Simulation summary

Q: What does GGA-PBEsol give for AgNO3 (R-3c, rhombohedral)?
A: The volume is 12.7 Å³/atom.
Measurements on AgNO3 (Pbca) find a volume of 12.97 Å³/atom (diffraction).

Task: estimate the r²SCAN result for BaNbNO2 (P4mm, tetragonal).
Answer: shear modulus (Hill average) 68.19 GPa, Young's modulus (Hill average) 168.8 GPa, elastic constant C11 293.8 GPa, elastic constant C12 109.0 GPa and elastic constant C13 82.56 GPa

Q: What does PBEsol+DMFT give for Nb2BAs (P63/mmc)?
A: The largest lasting moment of a d shell in the paramagnet is 0.000 μB, the largest instantaneous moment of a d shell is 1.692 μB and the mass enhancement of the quasiparticles is 1.059.

Task: estimate the BLYP result for HfNb3PdIn (P1, triclinic).
Answer: density of states within about 0.4 eV of the Fermi level 0.789 states/eV per atom

Task: estimate the r²SCAN result for Ge5SSe3Te (R3m) (at 1.5 GPa).
Answer: lattice constant a 3.930 Å, lattice constant c 51.41 Å, density 5.503 g/cm³, mean distance to the nearest neighbour 2.640 Å, shortest distance from Se to its first shell of neighbours 2.627 Å and longest distance from Se to its first shell of neighbours 3.075 Å

Q: What does r²SCAN give for AgYTe2 (R3m)?
A: The calculated band gap is 0.85 eV.

Q: What does r2SCAN+D3(BJ)-ATM give for In4C3 (R-3m, rhombohedral)?
A: The density of states within about 0.2 eV of the Fermi level is 0.024 states/eV per atom.

Q: What does GGA-PBEsol give for Mn2FeNi (Pmm2, orthorhombic)?
A: The density of states within about 0.4 eV of the Fermi level is 1.271 states/eV per atom, the highest zone-centre vibration of the computed cell is 343.4 cm⁻¹ and the energy of mixing from MnFe and MnNi in the Pmmn structure is 12.28 meV/atom.

Q: What does rev-vdW-DF2 give for MoPtAl2 (P4/mmm, tetragonal) ((001) biaxial strain, ε = -3%)?
A: The volume is 14.5 Å³/atom.

Q: What does WC give for TaAu (P4/nmm, tetragonal) (periodic 4/4 multilayer)?
A: The density of states within about 0.4 eV of the Fermi level is 0.599 states/eV per atom.

Task: estimate the vdW-DF3-opt1 result for Sr2GeO4 (P2_1/m, monoclinic) (under 6 GPa).
Answer: volume 14.1 Å³/atom

Task: estimate the r2SCAN+SOC result for C7Ge4Si (P3m1, trigonal).
Answer: formation energy 0.80 eV/atom

Task: estimate the MACE-MPA-0 (machine-learned potential) result for anti-ThCr2Si2-type Gd2BiO2 (-0.5% uniaxial strain parallel to [001]).
Answer: volume 21.1 Å³/atom

Q: What does GGA-PBEsol give for In3BAsSb3 (Pm, monoclinic)?
A: The volume is 28.4 Å³/atom.

Task: estimate the HSE result for MgS (F-43m, cubic).
Answer: calculated band gap 4.52 eV

Q: What does rev-vdW-DF2 give for TaPtAl (Imma, orthorhombic) (remark: doubtful: it includes the strain energy of another functional's geometry)?
A: The formation energy is -0.66 eV/atom.

Q: What does HSE give for Ga4AlN5 (I-4m2) (at 2 GPa)?
A: The calculated smallest direct gap is 3.488 eV.
In experiments on Al0.2Ga0.8N (alloy, P63mc), the optical gap is 3.88 eV (film, 298 K, n-type, on sapphire, transmission cut-off near 320 nm, optical transmission).

Q: What does GGA-PBEsol give for TiAg3 (P6_3/mmc, hexagonal)?
A: The Poisson's ratio (Hill average) is 0.361, the longitudinal speed of sound in a polycrystal is 4.294 km/s, the transverse speed of sound in a polycrystal is 2.001 km/s and the elastic Debye temperature is 262.6 K.

Task: estimate the DFT-LDA result for calcite LuBO3 (R-3c, rhombohedral).
Answer: volume 10.9 Å³/atom
Experimentally, it has a volume of 11.31 Å³/atom (diffraction).

Task: estimate the r²SCAN result for Ga2AlBSb4 (P3m1) (-2% biaxial strain in the (0001) plane).
Answer: lowest optical phonon at the zone centre (negative if imaginary) 39.12 cm⁻¹

Q: What does r2SCAN-L give for B1 InP (-2.25% uniaxial strain parallel to [111])?
A: The volume is 20.7 Å³/atom.
Experiment gives unstrained InP (F-43m) a volume of 25.27 Å³/atom (diffraction).

Task: estimate the GGA-PBEsol result for ScAlN2 (Pmc2_1, orthorhombic).
Answer: volume 11.6 Å³/atom

Q: What does PET-OMat-S (machine-learned potential) give for In4N3Sb (P3m1, trigonal) (keeping the In4N3As lattice)?
A: The lowest optical phonon at the zone centre (negative if imaginary) is 27.46 cm⁻¹.

Q: What does AM05 give for CsTaOBrCl3 (P1, triclinic)?
A: The calculated smallest direct gap is 2.628 eV.